Calculations on MnRuAs (P-62m) with r2SCAN+rVV10 yield a largest atomic moment of 3.88 μB, a magnetisation of 1.09 T, a size of the spin polarisation at Fermi level of 53 % and a lead of parallel spins over the best other order of 93 meV per magnetic atom. When it is measured, the net moment is 1.32 μB/atom (from the saturation magnetisation).

With r²SCAN, we obtain for Sr$_2$NiH$_2$O$_2$ (I4/mmm) a largest atomic moment of 1.13 μB, a magnetisation of 0.00 T and a lead of parallel spins over the best other order of -273 meV per magnetic atom.

Calculations on ReMnSi (Pnma) with r²SCAN yield a largest atomic moment of 3.54 μB, a magnetisation of 0.00 T, a size of the spin polarisation at Fermi level of 0.0 % and a lead of parallel spins over the best other order of -123.8 meV per magnetic atom.

Calculations on HfV$_2$N$_3$ (P2/c) with r²SCAN yield a largest atomic moment of 1.43 μB, a magnetisation of 0.00 T and a lead of parallel spins over the best other order of -249 meV per magnetic atom.

Calculations on Cs$_2$NaPd$_3$Tl$_4$ (R3m) with r²SCAN yield a largest atomic moment of 0.03 μB, a magnetisation of 0.02 T and a size of the spin polarisation at Fermi level of 22 %.

With r²SCAN, we obtain for MnHg$_4$ (C2/m) a largest atomic moment of 4.33 μB, a magnetisation of 0.00 T, a size of the spin polarisation at Fermi level of 0.0 % and a lead of parallel spins over the best other order of -13 meV per magnetic atom.

Calculations on MnNi$_4$Sb (F-43m) with r²SCAN yield a largest atomic moment of 3.98 μB, a magnetisation of 0.78 T, a size of the spin polarisation at Fermi level of 37 % and a lead of parallel spins over the best other order of 92 meV per magnetic atom.

Calculations on Co6Fe3Ge3O16 (R3m) with r2SCAN+U (remark: the magnetic order is undecided) yield a largest atomic moment of 3.92 μB, a magnetisation of 0.88 T and a lead of parallel spins over the best other order of -68 meV per magnetic atom.

Calculations on FeTcO$_3$ (P-1) with r2SCAN+U yield a largest atomic moment of 3.35 μB, a magnetisation of 0.00 T and a lead of parallel spins over the best other order of -133 meV per magnetic atom.

Calculations on Rh$_2$PdSn (Fm-3m) with r²SCAN yield a largest atomic moment of 0.31 μB, a magnetisation of 0.13 T, a size of the spin polarisation at Fermi level of 67 % and a lead of parallel spins over the best other order of 9 meV per magnetic atom.

Calculations on VMnFe$_4$Si$_2$ (P4/mmm) with r²SCAN yield a largest atomic moment of 2.70 μB, a magnetisation of 0.00 T, a size of the spin polarisation at Fermi level of 0.0 % and a lead of parallel spins over the best other order of -17 meV per magnetic atom.

With GGA-PBE, we obtain for Ce$_2$AlSi$_3$ (Imm2) a largest atomic moment of 0.48 μB, a magnetisation of 0.00 T, a size of the spin polarisation at Fermi level of 0.0 % and a lead of parallel spins over the best other order of -1 meV per magnetic atom.

Calculations on EuAu2Ga2 (I4/mmm) with r²SCAN yield a largest atomic moment of 6.83 μB, a magnetisation of 0.00 T, a size of the spin polarisation at Fermi level of 0.0 % and a lead of parallel spins over the best other order of -3 meV per magnetic atom.

Calculations on BaNi$_2$Pb (P4mm) with r²SCAN (remark: the magnetic order is undecided) yield a largest atomic moment of 0.94 μB, a magnetisation of 0.16 T, a size of the spin polarisation at Fermi level of 48 % and a lead of parallel spins over the best other order of 0.0 meV per magnetic atom.

With r2SCAN+U, we obtain for AgNiF$_4$ (P2/m) a largest atomic moment of 1.69 μB, a magnetisation of 0.15 T, a size of the spin polarisation at Fermi level of 100 % and a lead of parallel spins over the best other order of 0.0 meV per magnetic atom.

With r²SCAN, we obtain for BaFeCl5 (C2/c) a largest atomic moment of 3.89 μB, a magnetisation of 0.00 T and a lead of parallel spins over the best other order of -87 meV per magnetic atom.

With r2SCAN+U, we obtain for K$_2$Cr$_3$F$_9$ (P1) a largest atomic moment of 3.04 μB and a magnetisation of 0.64 T.

Calculations on Co$_5$Pt (P4/mmm) with r²SCAN yield a largest atomic moment of 2.08 μB, a magnetisation of 1.68 T, a size of the spin polarisation at Fermi level of 69 % and a lead of parallel spins over the best other order of 14 meV per magnetic atom.

With r²SCAN, we obtain for K$_4$IrO$_4$ (I4/m) a largest atomic moment of 1.17 μB, a magnetisation of 0.00 T and a lead of parallel spins over the best other order of -5 meV per magnetic atom.

With PBE+U, we obtain for CaMn$_2$TeCl$_4$ (P-3m1) a largest atomic moment of 4.49 μB, a magnetisation of 0.00 T and a lead of parallel spins over the best other order of -18 meV per magnetic atom.

With r2SCAN+rVV10, we obtain for NH4FeF3 (P-4m2) a largest atomic moment of 3.36 μB, a magnetisation of 0.00 T and a lead of parallel spins over the best other order of -73 meV per magnetic atom.

Calculations on TbCoH$_3$ (Pm-3m) with GGA-PBE (remark: 4f moments left out) yield a largest atomic moment of 0.46 μB, a magnetisation of 0.00 T, a size of the spin polarisation at Fermi level of 0.0 % and a lead of parallel spins over the best other order of -7 meV per magnetic atom.

With r²SCAN, we obtain for manganese(II,III) oxide (Cmmm) a largest atomic moment of 3.84 μB, a magnetisation of 0.83 T, a size of the spin polarisation at Fermi level of 20 % and a lead of parallel spins over the best other order of -58 meV per magnetic atom. Experiment gives Mn3O4 (body-centred tetragonal, I41/amd) a saturation magnetisation of 0.274 T (0 K). Experiment gives Mn3O4 (hausmannite, I41/amd) an ordered moment of 3.25 μB (for Mn, 4.7 K, octahedral B' site).

With r²SCAN, we obtain for Cu$_2$FeCrS$_4$ (P1) a largest atomic moment of 3.34 μB, a magnetisation of 0.00 T and a lead of parallel spins over the best other order of -165 meV per magnetic atom.

Calculations on WMnBe (Cmcm) with r²SCAN yield a largest atomic moment of 2.45 μB, a magnetisation of 0.00 T, a size of the spin polarisation at Fermi level of 0.0 % and a lead of parallel spins over the best other order of -157 meV per magnetic atom.

With r²SCAN, we obtain for O3-potassium chromite a largest atomic moment of 2.44 μB, a magnetisation of 0.00 T and a lead of parallel spins over the best other order of -11.3 meV per magnetic atom.

Calculations on Li$_2$NiBr$_4$ (Cmmm) with r²SCAN yield a largest atomic moment of 1.56 μB, a magnetisation of 0.00 T and a lead of parallel spins over the best other order of -5 meV per magnetic atom.

Calculations on TaCo2Ni (Ama2) with r²SCAN (remark: the magnetic order is undecided) yield a largest atomic moment of 1.26 μB, a magnetisation of 0.00 T, a size of the spin polarisation at Fermi level of 0.0 % and a lead of parallel spins over the best other order of -1.7 meV per magnetic atom.

Calculations on Mn16O31 (Amm2) with r2SCAN+U (remark: the magnetic order is undecided) yield a largest atomic moment of 3.12 μB, a magnetisation of 0.10 T and a lead of parallel spins over the best other order of -11 meV per magnetic atom.

With r2SCAN+rVV10, we obtain for CsCoF$_4$ (P4/mmm) a largest atomic moment of 3.00 μB, a magnetisation of 0.00 T and a lead of parallel spins over the best other order of -168 meV per magnetic atom.

Calculations on LaMnZnGe$_2$ (I-4m2) with r²SCAN yield a largest atomic moment of 3.70 μB, a magnetisation of 0.43 T, a size of the spin polarisation at Fermi level of 9 % and a lead of parallel spins over the best other order of 5.8 meV per magnetic atom.

With GGA-PBE, we obtain for VAu4 (I4/m) a largest atomic moment of 2.19 μB, a magnetisation of 0.00 T, a size of the spin polarisation at Fermi level of 0.0 % and a lead of parallel spins over the best other order of -84 meV per magnetic atom. Experimentally, it has an ordered moment of 1 μB (for V, pulsed-field magnetization) and a saturation moment per atom of 0.2013 μB (pulsed-field magnetization).